Simulation summary

According to DFT-PBE, the (11-20) C1 La1 Li3 Se1 surface in P3m1 (film 8.1 angstroms in thickness) has a mean distance to the nearest neighbour of 2.289 Å, a distance between the film's outermost nuclei of 8.072 Å and a shortest distance between two atoms of 2.081 Å.
According to DFT-PBE, Al5 As3 P2 in R3m has a volume of 22.4 Å³/atom.
At the DFT-PBE level, Ga substituting for Al in CuAlSn2O6 in R3 (1 in 4) shows a density of states within about 0.4 eV of the Fermi level of 0.147 states/eV per atom.
At the MACE-MPA-0 (machine-learned potential) level, Hf1 N2 Ti1 in P-6m2 (remark: without LO-TO splitting) shows a highest zone-center phonon frequency of 597 cm-1.
At the optB88-vdW level, a two-dimensional crystal of Mo2 S3 Se1 in P2₁/m (2L) (remark: doubtful) shows a mean electron effective mass of 0.62 m_e.
According to DFT-PBE, the (111) L12 PdPt₃ surface (film 6.9 angstroms in thickness) has a work function of 5.61 eV.
At the DFT-r2SCAN level, O2 Sr1 Zr1 in R3m (remark: doubtful) shows a hole mass (harmonic mean over directions) of 1.389 m_e.
According to PBE+D3(BJ), a two-dimensional crystal of S1 Se1 Sn1 in C2/m (3L) has a cleavage energy of 0.34 J/m2.
As measured, MgO (Fm-3m) has an ionisation energy of 6.7 eV (MIES). According to DFT-r2SCAN, the (001) surface of MgO in Fm-3m (8.4 Å film) has an ionization energy of 5.48 eV.
According to DFT-PBEsol, the (001) Ni1 Si1 surface in Pmmn (film 9.4 angstroms in thickness) has a surface energy of 2.14 J/m2.
According to DFT-PBE, the (110) surface of B2 MgAg in Pm-3m (7.0 Å film) has a work function of 3.98 eV.
According to DFT-PBE, the (11-20) Al1 As2 B1 surface in R3m (film 13.0 angstroms in thickness) has a surface energy of 0.46 J/m2.
According to PET-OMat-S (machine-learned potential), the (10-10) C1 Hf2 N2 Ti1 surface in P-3m1 (film 5.5 angstroms in thickness) has a surface energy of 2.57 J/m2.
At the DFT-PBE level, a Sb atom occupying a Bi lattice site in Bi1 Pd1 in P6₃/mmc (25% Sb doping) shows a density of states within about 0.4 eV of the Fermi level of 0.495 states/eV per atom.
According to r2SCAN+D3(BJ), a neutral vacant N site (next to 3 Ge and 1 Mg) in Ge1 Mg1 N2 in P3m1 (relative to the pure elements, supercell of 36 atoms) (remark: doubtful: it includes the strain energy of another functional's geometry) has a formation energy of 3.13 eV.
At the DFT-r2SCAN level, a neutral vacant C site (site 1 of 2) in C4 Ge1 Si5 in Cm (30-atom simulation cell) shows a density of states within about 0.4 eV of the Fermi level of 0.099 states/eV per atom.
At the optB88-vdW level, a sheet of ZrAsBr in P3m1 (1 layer) shows a formation energy of -1.02 eV/atom.
At the GFN1-xTB (tight binding) level, Al4 As2 Ga1 In3 P6 in Cm shows a transverse speed of sound in a polycrystal of 2.670 km/s and an elastic Debye temperature of 312.4 K.
According to PBE0@PBE, the (100) Ba1 Hf1 Te3 surface in Pnma (film 4.0 angstroms in thickness) has an ionization energy of 5.37 eV.
According to RPBE, the (010) Li1 Sb1 Se2 surface in Cm (film 11.4 angstroms in thickness) has an ionization energy of 5.06 eV.
According to DFT-PBE, the (11-20) Cd1 Se2 Zn1 surface in P3m1 (film 8.1 angstroms in thickness) has an ionization energy of 5.87 eV.
As measured, Co (Fm-3m) has a mean surface energy of 1.95 J/m² (solid at melting point). At the DFT-PBEsol level, the (111) fcc Co surface (film 16.0 angstroms in thickness) shows a surface energy of 2.48 J/m2.
At the PBE0 level, a neutral Mn-on-Li antisite (site 4 of 4) in Li4 Mn3 Nb3 O16 Te2 in Cm (28-atom simulation cell) (remark: not the ground state; doubtful) shows a calculated widest gap near the Fermi level of 1.749 eV.
Experiment gives Sb2Se3 (orthorhombic, Pbnm setting, Pnma) an ionisation energy of 5.13 eV ((100) face, XPS valence band edge and secondary electron cut-off). According to r2SCAN+rVV10, a two-dimensional crystal of rhombohedral Sb₂Se₃ (2L) has an ionization energy of 5.36 eV.